DFT results

Cs3AgTe2 in R-3c, #167 by G0W0 with spin-orbit coupling -> computed bandgap 3.40 eV
PtSnTe in P2_13, #198 by HSE -> computed bandgap 0.27 eV
AgIr2S4 in Fd-3m by HSE -> computed bandgap 0.00 eV
BeGeN2 in C222 by an optimally tuned hybrid with spin-orbit coupling -> computed bandgap 4.97 eV; vs observed: BeGeN2 (Pmc21): band gap = 4.9 eV (powder, diffuse reflectance)
ThCu6Si2 in P4/mmm, #123 by HSE -> computed bandgap 0.00 eV
VMo2O6 in P4_2/mnm, #136 by r²SCAN+U+rVV10 -> computed bandgap 0.00 eV
Na2UGeO6 in P21/m by HSE -> computed bandgap 4.08 eV
Ag8Cd15Al8RhO32 in I-4, #82 by HSE -> computed bandgap 1.11 eV
(NO2)8Au(AsF6)7F6 in P-1, #2 by HSE -> computed bandgap 4.72 eV
γ-Ca2SiO4 in Pnma by r²SCAN+rVV10 -> computed bandgap 4.73 eV
Cu2ZnSiTe2Se2 in C2, #5 by HSE -> computed bandgap 1.58 eV
Rb2Ga2B2P4O16(OH)2 in P-1 by DD-RSH-CAM with spin-orbit coupling -> computed bandgap 9.77 eV
HfGe2O6 in P42/mnm by HSE -> computed bandgap 4.49 eV
CdSnSbAs in Cc, #9, start: HSE06 by GW (G0W0 from HSE06) -> computed bandgap 0.16 eV
GaAl3N4 in Cm by r²SCAN -> computed bandgap 4.10 eV; vs observed: Al0.75Ga0.25N (alloy, wurtzite, P63mc): band gap = 5.25 eV (film, 300 K, deep-UV photoluminescence)
Sc3SiSe2 in C2/c, #15 by r²SCAN -> computed bandgap 0.00 eV
zircon-type CaCrO4 by an optimally tuned hybrid -> computed bandgap 4.45 eV
RuAsTe in P2_1/c, #14 by HSE -> computed bandgap 1.66 eV
Mg3Zn12SnS16 in I-43m, #217, without spin polarization by r²SCAN -> computed bandgap 1.34 eV
LaNbO3(TeO3) in P-1 by HSE06 with spin-orbit coupling -> computed bandgap 4.81 eV
BaNd2S4 in Pnma, #62 by HSE (remark: 4f levels left out) -> computed bandgap 2.58 eV
Mg2Pd2Si in C2/c by r²SCAN -> computed bandgap 0.00 eV
TaNbC in P3m1 by revTPSS -> computed bandgap 0.00 eV
Cs2Se in Pnma by HSE06 with spin-orbit coupling -> computed bandgap 2.86 eV